DFT results

## tetragonal Al2 Ta5 W1 (P-4m2, No. 115)
DFT-PBEsol results
formation energy: -0.1 eV per atom

## trigonal Be4 Cd2 Se3 Te3 (P3m1, No. 156)
DFT-HSE06 results
lattice constant a: 4.015 Å
lattice constant c: 20.16 Å
density: 5.194 g/cm³
mean distance to the nearest neighbour: 2.387 Å
shortest distance from Cd to its first shell of neighbours: 2.592 Å
longest distance from Cd to its first shell of neighbours: 2.774 Å

## tetragonal O4 Si1 Zr1 (I41/amd, No. 141), (110)-plane biaxial strain: +2%
SevenNet-0 (machine-learned potential) results
energy relative to the unstrained cell: 8.280 meV/atom
mean in-plane stress, positive in tension: 5.822 GPa

## tetragonal Au5 Sr1 Zn1 (I-4m2, No. 119)
BLYP results
formation energy: -0.5 eV per atom

## monoclinic Fe2 O12 Se3 (P21/c, No. 14)
CHGNet 0.3.0 (machine-learned potential) results
remark: not the ground state
lowest optical phonon at the zone centre (negative if imaginary): 35.13 cm⁻¹

## orthorhombic Al2 Cr3 Ga2 (Cmmm, No. 65)
PET-OMat-S (machine-learned potential) results
bulk modulus: 138 GPa

## trigonal Al2 S2 Se3 Zn2 (P-3m1, No. 164)
DFT (LDA) results
volume: 20 Å³ per atom

## trigonal N4 Ta2 Ti1 V1 (P3m1, No. 156)
DFT-r2SCAN results
volume: 10 Å³ per atom

## monoclinic Bi3 S3 Sb1 (P21/m, No. 11), (100)-plane biaxial strain: +1%
DFT-r2SCAN results
lattice constant a: 8.794 Å
lattice constant b: 4.202 Å
lattice constant c: 12.12 Å
density: 6.277 g/cm³
mean distance to the nearest neighbour: 2.714 Å
shortest distance from Sb to its first shell of neighbours: 2.962 Å

## MgTaCo2 (Fm-3m), on the lattice of MgZrCo2
DFT-r2SCAN results
density of states within about 0.2 eV of the Fermi level: 0.371 states/eV per atom
mean Fermi velocity: 4.347 10⁵ m/s
spin polarisation near the Fermi level: 79.61 %
shear modulus (Hill average): 84.14 GPa
Young's modulus (Hill average): 207.4 GPa
elastic constant C11: 227.1 GPa

## hexagonal Cd1 Se1 (P63/mmc, No. 194), NiAs-type before relaxation
HSE06+D3(BJ) results
calculated band gap: 1.0 eV
observed: Cd1 Se1 (P63mc): band gap 1.7 eV (bulk)

## monoclinic Co4 Fe4 Ge3 Si1 (Pm, No. 6)
HSE12s results
remark: doubtful: the cells may be in different spin or electronic states, so their differences needn't come from the stated change
density of states within about 0.4 eV of the Fermi level: 0.254 states/eV per atom
spin polarisation near the Fermi level: -18.23 %

## rhombohedral Bi2 Cu3 K1 Rb2 (R-3m, No. 166), using the Rb2KCu3Sb2 cell parameters
HSE12 results
calculated smallest direct gap: 1.995 eV
median energy of the optical transitions: 3.699 eV

## cubic double perovskite Sr2FeMoO6
r2SCAN+rVV10 results
calculated band gap: 0.0 eV
observed: Sr2FeMoO6 (double perovskite, P4/mmm): band gap 0 eV (metallic, no gap)

## chalcopyrite MgSiN2, (001)-plane biaxial strain: +2.4%
PET-OMAD-S (machine-learned potential) results
volume: 11 Å³ per atom

## tetragonal Al1 In2 P3 (I4/mmm, No. 139), using the In2AlAs3 cell parameters
BLYP results
density of states within about 0.2 eV of the Fermi level: 0.549 states/eV per atom

## trigonal S1 Se7 Ta1 W3 (P3m1, No. 156)
GFN1-xTB (tight binding) results
density of states within about 0.4 eV of the Fermi level: 0.326 states/eV per atom

## RuIr3 (Pm-3m), on the lattice of FeIr3
DFT-HSE06 results
density of states within about 0.2 eV of the Fermi level: 0.626 states/eV per atom

## cubic Al1 In3 O1 (Pm-3m, No. 221), using the Sc3AlO cell parameters
DFT-PBEsol results
mean distance to the nearest neighbour: 2.351 Å
mean distance from the In site to its 2 nearest neighbours: 2.171 Å

## orthorhombic Ca2 Se4 Sn1 (Cmmm, No. 65)
HLE17 results
hole mass (harmonic mean over directions): 0.541 m_e
median energy of the optical transitions: 5.418 eV

## orthorhombic Ge2 S1 Te1 (Pmc21, No. 26)
HLE17 results
calculated band gap: 0.8 eV

## ZrSeTe (I212121), +1% uniaxial strain along [010], other dimensions held
DFT-r2SCAN results
onset of strong absorption (10 per μm): 1.940 eV
reflectance at 589 nm: 29.84 %
refractive index at 589 nm: 3.329
extinction coefficient at 589 nm: 0.490
refractive index at 193 nm: 1.542
extinction coefficient at 193 nm: 1.151

## Pr2Fe2O3Se2 (I4/mmm), +1.5% biaxial strain in the (001) plane
DFT-PBEsol results
lattice constant a: 3.997 Å
lattice constant c: 17.59 Å
density: 7.085 g/cm³
mean distance to the nearest neighbour: 2.283 Å
shortest distance from Pr to its first shell of neighbours: 2.316 Å
longest distance from Pr to its first shell of neighbours: 2.316 Å
observed: unstrained Pr2Fe2O3Se2 (I4/mmm): a = 4.045 Å

## rhombohedral Fe6 N1 O1 (R-3, No. 148)
SevenNet-l3i5 (machine-learned potential) results
shear modulus (Hill average): 72.55 GPa
Young's modulus (Hill average): 204.7 GPa
elastic constant C11: 557.4 GPa
elastic constant C12: 403.4 GPa
elastic constant C13: 293.2 GPa
elastic constant C33: 432.1 GPa

## 2H-AgAlO2, (11-20)-plane biaxial strain: +2.4%
DFT-r2SCAN results
onset of strong absorption (10 per μm): 3.336 eV
reflectance at 589 nm: 18.15 %
refractive index at 589 nm: 2.485
extinction coefficient at 589 nm: 0.000
refractive index at 193 nm: 0.905
extinction coefficient at 193 nm: 0.938

## trigonal Ag1 Cl3 Na2 (P-3m1, No. 164), using the KNa2Cl3 cell parameters
DFT-PBEsol results
elastic constant C11: 20.98 GPa
elastic constant C12: 19.65 GPa
elastic constant C13: 8.14 GPa
elastic constant C33: 29.99 GPa
elastic constant C44: -2.74 GPa

## Ba2ZnMoO6 (Fm-3m)
DFT-r2SCAN results
electron effective mass: 1.51 electron masses

## monoclinic Pt3 Sn1 Te8 (C2/m, No. 12)
optB88-vdW results
density of states within about 0.4 eV of the Fermi level: 0.389 states/eV per atom

## orthorhombic Bi3 S1 Sc4 (Cmmm, No. 65)
SevenNet-l3i5 (machine-learned potential) results
volume: 25 Å³ per atom

## cubic Ir1 Ti1 (Pm-3m, No. 221), P = 8 GPa
DFT-r2SCAN results
density of states within about 0.2 eV of the Fermi level: 1.657 states/eV per atom

## tetragonal Pd1 Ta5 (P4/mmm, No. 123)
revTPSS results
calculated band gap: 0.0 eV

## orthorhombic Cd5 Mg1 S1 Te5 (Pmm2, No. 25)
M05 results
calculated band gap: 2.6 eV